Computed values

AgTi4 in #139, in the AgAl4 lattice
functional: PBEsol
remark: without LO-TO splitting
highest Γ-point phonon frequency: 272 cm^-1

HfAuAgZn in #216
functional: r²SCAN
remark: without LO-TO splitting
highest Γ-point phonon frequency: 140 cm^-1

Pd2Ag2Al in #139, [100], [001] shear strain component = +4.5%
functional: EAM (force field)
remark: without LO-TO splitting
highest Γ-point phonon frequency: 287 cm^-1

Ca3Ru2Au in #123
functional: PBEsol
remark: without LO-TO splitting
highest Γ-point phonon frequency: 254 cm^-1

Sr2CrNbO6 in #12, under uniaxial strain of +3% in the [010] direction, other dimensions fixed
functional: PET-OMat-S+D3(BJ) (machine-learned potential)
remark: not the ground state; without LO-TO splitting
highest Γ-point phonon frequency: 783 cm^-1

ScInZnSe3 in #63
functional: PET-OMAD-S (machine-learned potential)
remark: without LO-TO splitting
highest Γ-point phonon frequency: 258 cm^-1

LaAlH6 in Fm-3m
functional: r²SCAN
remark: without LO-TO splitting
highest Γ-point phonon frequency: 1906 cm^-1

AgGeP in R3m, on the lattice of AuGeP
functional: PBEsol
remark: without LO-TO splitting
highest Γ-point phonon frequency: 447 cm^-1

HfPt2Cu in #139
functional: r²SCAN
remark: without LO-TO splitting
highest Γ-point phonon frequency: 173 cm^-1

Cd4SnSe2Te3 in #160
functional: PBEsol
remark: without LO-TO splitting
highest Γ-point phonon frequency: 156 cm^-1

Pb3CdS2Se2 in #160, under uniaxial strain of -4.5% in the [11-20] direction
functional: PBEsol
remark: without LO-TO splitting
highest Γ-point phonon frequency: 237 cm^-1

ordered In0.4Ga0.6As0.6Sb0.4 in #160
functional: PET-OMat-S (machine-learned potential)
remark: without LO-TO splitting
highest Γ-point phonon frequency: 238 cm^-1

TiAuIn2 in #123
functional: SevenNet-0 (machine-learned potential)
remark: without LO-TO splitting
highest Γ-point phonon frequency: 190 cm^-1

KMg4SbBi2 in #123, under uniaxial strain of +0.8% in the [001] direction
functional: r²SCAN
remark: without LO-TO splitting
highest Γ-point phonon frequency: 268 cm^-1

ordered Ga0.5In0.5As0.5Sb0.5 in #156, +1.5% isotropic strain within the (11-20) plane
functional: r²SCAN
remark: without LO-TO splitting
highest Γ-point phonon frequency: 246 cm^-1

Zn3SnSe4 in I-42m
functional: PBEsol
remark: without LO-TO splitting
highest Γ-point phonon frequency: 217 cm^-1

Ag2Ni3Zn in P4/mmm
functional: r²SCAN
remark: without LO-TO splitting
highest Γ-point phonon frequency: 254 cm^-1

ordered CdS0.2Se0.6Te0.2 in #160
functional: PBEsol
remark: without LO-TO splitting
highest Γ-point phonon frequency: 273 cm^-1

Cu2CaGeTe4 in #121, -2.4% isotropic strain within the (100) plane
functional: PET-OMat-S+D3(BJ) (machine-learned potential)
remark: without LO-TO splitting
highest Γ-point phonon frequency: 237 cm^-1

Ag2CdSiS2Se2 in Fmm2
functional: PET-OMat-S (machine-learned potential)
remark: without LO-TO splitting
highest Γ-point phonon frequency: 446 cm^-1

HgGaAlS3Se in #1, -2% isotropic strain within the (010) plane
functional: PBEsol
remark: without LO-TO splitting
highest Γ-point phonon frequency: 445 cm^-1

Lu2Ga in #139
functional: MACE-MPA-0 (machine-learned potential)
remark: without LO-TO splitting
highest Γ-point phonon frequency: 133 cm^-1

Rh2PtCuAl4 in #21
functional: MACE-MPA-0 (machine-learned potential)
remark: without LO-TO splitting
highest Γ-point phonon frequency: 418 cm^-1

15R-ZnS
functional: PBEsol
remark: without LO-TO splitting
highest Γ-point phonon frequency: 338 cm^-1
measured: ZnS (F-43m): highest zone-centre phonon 277 cm⁻¹ (Raman scattering at room temperature)

Pt2AuCu in #123, in the Ni2AuCu lattice
functional: EAM (force field)
remark: without LO-TO splitting
highest Γ-point phonon frequency: 240 cm^-1

CoPt3 in #12, +2.4% isotropic strain within the (001) plane
functional: PBEsol
remark: without LO-TO splitting
highest Γ-point phonon frequency: 204 cm^-1

ScAl2Si2 in #164
functional: PET-MAD-S 1.6 (machine-learned potential)
remark: without LO-TO splitting
highest Γ-point phonon frequency: 378 cm^-1

AuNCO in #63, in the AgNCO lattice
functional: r²SCAN+D3(BJ)
remark: without LO-TO splitting
highest Γ-point phonon frequency: 2173 cm^-1

BaLaCoSe4 in I4mm
functional: r²SCAN
remark: without LO-TO splitting
highest Γ-point phonon frequency: 315 cm^-1

isoferroplatinum (FePt3)
functional: HSE06
remark: not the ground state; without LO-TO splitting
highest Γ-point phonon frequency: 189 cm^-1

CaPdF6 in #225
functional: SevenNet-0 (machine-learned potential)
remark: without LO-TO splitting
highest Γ-point phonon frequency: 583 cm^-1

Ag2PtPd in P4/mmm
functional: MACE-MPA-0 (machine-learned potential)
remark: without LO-TO splitting
highest Γ-point phonon frequency: 161 cm^-1